Computed values

At the r²SCAN level, Sr2GeO4 (P21/c) shows a bulk modulus B_0 of 88 GPa.
At the r²SCAN+rVV10 level, In4Se3 (Pnnm) shows a formation enthalpy of -0.55 eV/atom.
According to r²SCAN, a Sc3SeS2(10-11) slab (P63/mmc) has a surface energy σ of 0.90 J/m^2.
According to HSE, LuAl3C3 (P63/mmc) has a cell volume per atom of 12.1 Å^3/atom.
At the r²SCAN+U level, inverse spinel NiFe2O4 (Imma) shows a cell volume per atom of 10.4 Å^3/atom.
At the r²SCAN level, orthorhombic ZnSiN2 shows a magnetization M of 0.00 Bohr magnetons per atom.
According to isotropic Eliashberg theory in r²SCAN, Sm2Dy3Ga4 (P21/c) has an isotropic Eliashberg T_c of 0.9 K.
According to HSE, CdGaSbS (Pmn21) has a calculated E_gap of 0.98 eV.
At the r²SCAN level, Hf5Ge3N (P63/mcm) shows a shear modulus G of 105 GPa and a tensile modulus of 261 GPa.
According to r²SCAN+rVV10, Ge4SiS6 (Cc) has a magnetization M of 0.00 Bohr magnetons per atom.
At the r²SCAN level, MgBe2Se3 (Cmc21) (temperature: 300) shows a lattice contribution to the thermal conductivity at 300 K, maximized over direction (Boltzmann equation, r2SCAN functional) of 20.87 W m-1 K-1, an isotropic average of the lattice thermal conductivity tensor at 300 K without isotopic disorder (phonon Boltzmann equation, r2SCAN meta-GGA) of 22.34 W m-1 K-1, a Γ_4ph/Γ_total of heat-carrying phonons at 300 K (r2SCAN, BTE) of 6.5 %, a MFP below which phonons contribute 50% of κ_lat at 300 K (r²SCAN, BTE) of 181.9 nm, a r2SCAN phonon thermal conductivity in the a direction at 300 K from Boltzmann transport theory of 18.26 W m-1 K-1 and a lattice thermal conductivity along the b axis at 300 K (BTE, r2SCAN) of 20.83 W m-1 K-1.
According to r²SCAN+rVV10, BaAsF (Cmcm) has a cell volume per atom of 23.6 Å^3/atom.
According to perturbation theory (r²SCAN), BaSiP2 (C2/c) (temperature: 600, bands: hse06, carriers: holes, doping: 19) has an AMSET input high-frequency relative permittivity of 8.3.
At the r²SCAN level, C54 TiGe2 (Fddd) shows a cell volume per atom of 15.8 Å^3/atom. In experiments on it, the volume is 15.97 Å³/atom (diffraction).
At the r²SCAN level, Hf5In (P4/mmm) shows a bulk modulus B_0 of 109 GPa.
At the r²SCAN level, Ba3CoO5 (P4/ncc) shows a magnetization M of 0.00 Bohr magnetons per atom.
According to r²SCAN, an Y3Ru2Ga9(100) slab (Immm) has a work function φ of 4.24 eV.
At the r²SCAN, for the best-conducting or the mean polarisation level, Y2Co2Zn (Immm) shows a lowest plasmon energy for the most conductive or the average polarisation of 13.09 eV.
At the the bands' velocities (r²SCAN, with PBEsol's spin-orbit correction) level, ordered ZrSn0.5Ge1.5 (Pmma) shows a plasma frequency (r2SCAN, with any SOC correction) of 2.88 eV.
According to HSE, AgGa2AsSe2 (I-4m2) has a calculated E_g (direct) of 0.87 eV.
According to r²SCAN, the (112) facet of anilite (Cu7S4) has a surface energy σ of 0.42 J/m^2.
According to r²SCAN, Hf4ZrC4 (I4/m) has a formation enthalpy of -0.98 eV/atom.
According to Boltzmann equation in the hybrid HSE06, with Sm's mass set to 30, pyrochlore Sm2Sn2O7 (temperature: 300, grain: 20, mass of: Sm, mass: 30.0) has a κ_l,avg (grain size 20 nm, T = 300 K, BTE/HSE06, mass of one species changed) of 2.47 W m-1 K-1.
At the anisotropic Eliashberg theory in r²SCAN level, V2RhC (P63/mmc) shows a superconducting transition temperature from anisotropic Eliashberg theory with the r2SCAN functional of 1.4 K.